Calculated properties

* MgLa₂HfO₆ (magnesium lanthanum hafnium oxide) in No. 148: PET-OMAD-S (machine-learned potential) G_H 64.58 GPa, modulus of elasticity (Hill average) 163.0 GPa, C11 227.8 GPa, C12 112.6 GPa, C13 40.14 GPa, C33 201.1 GPa
* Na₂Cu₂ZrTe₄ (sodium copper zirconium telluride) in No. 12: SevenNet-0 (machine-learned potential) G_H 5.36 GPa, modulus of elasticity (Hill average) 15.25 GPa, isotropic Poisson ratio (VRH) 0.422, longitudinal sound speed in the polycrystalline material 2.706 km s⁻¹, shear sound speed (polycrystalline) 0.991 km s⁻¹, Debye temperature (elastic) 112.8 K
* gallium antimonide in No. 166: r²SCAN G_H 32.05 GPa, modulus of elasticity (Hill average) 79.58 GPa, energy difference ΔE with respect to the zincblende phase 83.95 meV/atom, isotropic Poisson ratio (VRH) 0.242, empirically predicted hardness H_V 4.839 GPa; vs experiment: GaSb (F-43m): Poisson's ratio 0.248 (isotropic average of measured elastic constants), Knoop hardness 448 kgf/mm² (single crystal); GaSb (sphalerite, F-43m): Young's modulus 76 GPa; GaSb (zincblende, F-43m): shear modulus 35.4 GPa (isotropic polycrystal average)
* Cu₂Ga₂SSe₃ in No. 5: SevenNet-0 (machine-learned potential) G_H 21.38 GPa, modulus of elasticity (Hill average) 57.45 GPa, isotropic Poisson ratio (VRH) 0.343, longitudinal sound speed in the polycrystalline material 4.179 km s⁻¹, shear sound speed (polycrystalline) 2.041 km s⁻¹, Debye temperature (elastic) 244.9 K
* CdZn3O4 in Amm2: GGA-PBEsol G_H 26.19 GPa, modulus of elasticity (Hill average) 73.27 GPa, isotropic Poisson ratio (VRH) 0.399, longitudinal sound speed in the polycrystalline material 5.186 km s⁻¹, shear sound speed (polycrystalline) 2.129 km s⁻¹
* TaVGe₂Si₂ in No. 12: MACE-MPA-0 (machine-learned potential) G_H 103.3 GPa, modulus of elasticity (Hill average) 254.7 GPa, isotropic Poisson ratio (VRH) 0.233, longitudinal sound speed in the polycrystalline material 6.031 km s⁻¹, shear sound speed (polycrystalline) 3.557 km s⁻¹, Debye temperature (elastic) 479.1 K
* Ra2LaPO6 in Fm-3m: r²SCAN G_H 72.93 GPa, modulus of elasticity (Hill average) 187.8 GPa, isotropic Poisson ratio (VRH) 0.287, longitudinal sound speed in the polycrystalline material 5.432 km s⁻¹, shear sound speed (polycrystalline) 2.967 km s⁻¹
* BaMgPF in No. 129: PET-OMAD-S (machine-learned potential) G_H 28.11 GPa, modulus of elasticity (Hill average) 70.49 GPa, C11 101.2 GPa, C12 18.31 GPa, C13 32.56 GPa, C33 64.41 GPa
* CaSr₃S₄ (calcium strontium sulfide) in No. 123: SevenNet-l3i5 (machine-learned potential) G_H 28.05 GPa, modulus of elasticity (Hill average) 70.92 GPa, C11 85.24 GPa, C12 40.53 GPa, C13 24.00 GPa, C33 103.3 GPa
* CaBi₂HfO₆ (calcium bismuth hafnium oxide) in No. 146: GGA-PBEsol G_H 32.20 GPa, modulus of elasticity (Hill average) 86.62 GPa, C11 167.8 GPa, C12 114.1 GPa, C13 53.40 GPa
* GaAl₄As₂P₃ in No. 119: PET-OMAD-S (machine-learned potential) G_H 40.27 GPa, modulus of elasticity (Hill average) 102.6 GPa, C11 137.8 GPa, C12 32.31 GPa, C13 57.49 GPa, C33 110.3 GPa
* Ag₄Ge₂S₄TeSe in No. 8: PET-OMat-S (machine-learned potential) G_H 14.21 GPa, modulus of elasticity (Hill average) 38.75 GPa, ω_max(Γ) of the simulation cell 374.5 1/cm, energy of mixing ΔE_mix (reference states: Ag₂GeS₂Se and Ag₂GeS₂Te, both in space group Cmc21) 2.827 meV/atom, isotropic Poisson ratio (VRH) 0.363, longitudinal sound speed in the polycrystalline material 3.623 km s⁻¹
* In₅P₂As₂Sb in No. 44: PET-OMAD-S (machine-learned potential) G_H 24.61 GPa, modulus of elasticity (Hill average) 64.16 GPa, isotropic Poisson ratio (VRH) 0.304, empirically predicted hardness H_V 3.716 GPa, longitudinal sound speed in the polycrystalline material 4.043 km s⁻¹, shear sound speed (polycrystalline) 2.147 km s⁻¹
* magnesium antimonate in No. 12: GGA-PBEsol G_H 46.81 GPa, modulus of elasticity (Hill average) 121.9 GPa, isotropic Poisson ratio (VRH) 0.302, longitudinal sound speed in the polycrystalline material 5.533 km s⁻¹, shear sound speed (polycrystalline) 2.947 km s⁻¹
* Zr3PdAl3Si2 in P-62m: PET-OMat-S (machine-learned potential) G_H 46.40 GPa, modulus of elasticity (Hill average) 124.5 GPa, C11 170.0 GPa, C12 115.8 GPa, C13 104.0 GPa, C33 189.1 GPa
* CSi₅ in No. 44: PET-OMAD-S (machine-learned potential) G_H 67.67 GPa, modulus of elasticity (Hill average) 169.5 GPa, isotropic Poisson ratio (VRH) 0.252, empirically predicted hardness H_V 10.22 GPa, longitudinal sound speed in the polycrystalline material 8.845 km s⁻¹, shear sound speed (polycrystalline) 5.093 km s⁻¹